The (0001) surface of Lu2S3 [R-3c] (12.0 Å film) was studied in DFT (LDA), where its EA equals 5.11 eV.

Within SevenNet-0 (machine-learned potential), thortveitite-type indium disilicate(110) (slab thickness = 5.2 Å) is found to have a surface energy σ of 0.80 J m⁻².

Within DFT-r2SCAN, O_N (site 2 of 3) in Ga2NAs [P3m1] (16.7% O doping) is found to have a N(E) within ~0.4 eV of EF of 0.115 states/eV per atom.

When BaSbO2Cl (Cmcm) is measured, a = 5.849, b = 12.793, c = 5.514 Å (diffraction, on the paper's own axes). BaSbO2Cl [Cmcm] was studied in DFT-PBEsol, where its lattice parameter a equals 5.820 Å, its b equals 12.62 Å, its cell length c equals 5.524 Å, its density ρ equals 5.344 g/cm³, its mean NN distance equals 2.419 Å and its mean bond length at the Sb site for 4-fold coordination equals 2.088 Å.

Within DFT-PBE, V_La (q = 0) in LaNiBN [P4/nmm] (32-atom supercell) is found to have a N(E) within ~0.4 eV of EF of 0.367 states/eV per atom.

Within PBE+D3, KAgSb2S4(100) [C2] (slab thickness = 17.1 Å) is found to have an EA of 3.65 eV.

Within r2SCAN+D3(BJ), As_S in Ga4Se3S [P3m1] (1 out of 4) (remark: doubtful) is found to have a total spin moment ms of the cell of 0.222 μ_B and a maximum spin magnetic moment on a single atom of 0.031 μ_B.

Within r2SCAN+rVV10, a sheet of GeCrTe3 [R-3] (2 layers) is found to have an IP of 5.11 eV.

Within DFT-PBEsol, Be_Al in Ga3AlSb2As2 [P-4m2] (1 out of 4) is found to have an energy of substitution of 0.48 eV.

V_Pb (q = 0) (site 2 of 2) in Pb2MoWO8 [I-4] (24-atom supercell, referenced to the pure elements) was studied in DFT-PBEsol, where its energy of formation equals 4.97 eV.

Al_Cd in CdZn2O3 [P3m1] (1 out of 4) was studied in MACE-MPA-0 (machine-learned potential), where its energy of substitution equals -4.60 eV.

Co substituting for Au in Ni7Au [Fm-3m] (1 in 4) was studied in DFT-PBEsol, where its lattice parameter a equals 7.072 Å, its mean distance between the dopant and its 12 nearest neighbours equals 2.431 Å and its change in average atomic volume equals -2.027 %.

Within PBE+D3(BJ), TaSnS4 [P2/m] is found to have a lattice parameter a of 5.629 Å, a b of 3.503 Å, a cell length c of 6.473 Å, a density ρ of 5.568 g/cm³, a mean NN distance of 2.489 Å and a cell angle beta (conventional cell) of 91.03 °.

An atomically thin sheet of CaSiTe3 [R3m] (2L) was studied in r2SCAN+rVV10, where its N(E) within ~0.2 eV of EF equals 0.646 states/eV per atom.

Within DFT-PBE, V_P (q = 0) in Al2NP [R3m] (28-atom supercell) is found to have an average outward displacement of the defect's nearest neighbors of -0.226 Å and a largest host-atom relaxation distance of 0.357 Å.

Within PBE+D3(BJ), an atomically thin sheet of CoNiO4 [P2/m] (2L) is found to have a mean NN distance of 1.871 Å, a thickness between the outermost atoms of 6.296 Å and an average interlayer spacing of 4.414 Å.

As measured, Mg0.5Zn0.5O (alloy) has a band gap of 4.5 eV (film). Within DFT-HSE06, V_Zn (q = 0) in MgZnO2 [R-3m] (52-atom supercell) is found to have a theoretical widest gap in the density of states around EF of 4.352 eV, a theoretical energy gap between occupied and unoccupied states of 0.000 eV and a maximum spin magnetic moment on a single atom of 0.152 μ_B.

Within DFT-PBE, TiAl2 [I41/amd] (remark: doubtful: it includes the strain energy of another functional's geometry) is found to have a formation energy of -0.43 eV atom⁻¹.

Within DFT-PBEsol, Y_Hf (4-fold site) in Hf3Ge2 [P4/mbm] (1 out of 18) is found to have an energy of substitution of 0.62 eV.

A sheet of ZrSe2 was studied in GLLB-SC, where its theoretical Eg equals 1.32 eV.

Within PBE0@PBE, an atomically thin sheet of GaBi2SbTe6 is found to have a theoretical Eg of 1.19 eV.

V_Se (q = 0) (site 1 of 2) in Ga4TeSe2S [P3m1] (32-atom supercell) was studied in PBE+D3(BJ), where its average outward displacement of the defect's nearest neighbors equals -0.178 Å and its largest host-atom relaxation distance equals 0.182 Å.

Within DFT (LDA), Al2PAs [R3m] is found to have a theoretical minimum vertical band gap of 2.098 eV.

A neutral Ni-on-Si antisite in CoNiSi4 [P4/mmm] (24-atom cell) was studied in DFT-PBEsol, where its N(E) within ~0.4 eV of EF equals 0.362 states/eV per atom.

Within MACE-MPA-0 (machine-learned potential), GeSiO4(100) [Pmn21] (slab thickness = 8.4 Å) is found to have a surface energy σ of 1.96 J m⁻².

When the (110) surface of CdTe (F-43m) is measured, the ionisation energy is 5.78 eV ((110) face). Within DFT-r2SCAN, sphalerite-type cadmium telluride(110) (slab thickness = 6.8 Å) is found to have an IP of 5.51 eV.

Within PET-OMat-S (machine-learned potential), an atomically thin sheet of CrCo3S4Br4 is found to have a formation energy of -0.55 eV atom⁻¹.

Within HSE06@PBE, Mg2CdZnO4(010) [Amm2] (slab thickness = 16.0 Å) is found to have an EA of 4.52 eV.

Within DFT-PBEsol, a neutral Se vacancy (site 4 of 5) in a sheet of In4Ga2Se5S (36-atom cell) (remark: doubtful) is found to have an IP of 5.69 eV.

hexagonal Laves phase CaMg2(10-10) (slab thickness = 16.2 Å) was studied in DFT-r2SCAN, where its electron work function equals 3.19 eV.

TaNb5N6 [P-62m] was studied in DFT-PBEsol, where its atomic volume equals 10.4 Å3/atom.

In the lab, bulk ZrO2 (monoclinic, P21/c) shows a smallest direct gap of 5.3 eV (electron energy loss spectroscopy). Within DFT-PBE, anatase-type zirconium dioxide(110) [I41/amd] (slab thickness = 4.2 Å) is found to have a theoretical minimum vertical band gap of 2.745 eV.